At the SevenNet-l3i5 (machine-learned potential) level, Hf2GeO6 (No. 71) (remark: without LO-TO splitting) shows a highest phonon wavenumber at q = 0 (without LO–TO splitting) of 660 1/cm. At the rev-vdW-DF2 level, WN (P-6m2) (on the lattice of TaN) (remark: without LO-TO splitting) shows a highest phonon wavenumber at q = 0 (without LO–TO splitting) of 423 1/cm. At the GFN1-xTB (tight binding) level, zincblende GaN (uniaxial [001] strain of +2.4%, laterally clamped) (remark: without LO-TO splitting) shows a highest phonon wavenumber at q = 0 (without LO–TO splitting) of 396 1/cm. As measured, unstrained GaN (F-43m) has a highest zone-centre phonon of 552 cm⁻¹. According to Stillinger-Weber (force field), ZnHgSTe (No. 25) (ε_biax = +1.6% in the (001) plane) (remark: without LO-TO splitting) has a highest phonon wavenumber at q = 0 (without LO–TO splitting) of 412 1/cm. According to SevenNet-0 (machine-learned potential), indium gallium aluminum arsenide (InGaAlAs3) (No. 156) (remark: without LO-TO splitting) has a highest phonon wavenumber at q = 0 (without LO–TO splitting) of 289 1/cm. At the MACE-MPA-0 (machine-learned potential) level, Pb2HfTiO6 (P4/mmm) (remark: without LO-TO splitting) shows a highest phonon wavenumber at q = 0 (without LO–TO splitting) of 718 1/cm. At the PBE+D3(BJ) level, InSbSe2Te (No. 160) (ε_biax = +1% in the (0001) plane) (remark: without LO-TO splitting) shows a highest phonon wavenumber at q = 0 (without LO–TO splitting) of 181 1/cm. At the DFT-PBEsol level, Ga2AlP2As (P3m1) (remark: without LO-TO splitting) shows a highest phonon wavenumber at q = 0 (without LO–TO splitting) of 433 1/cm.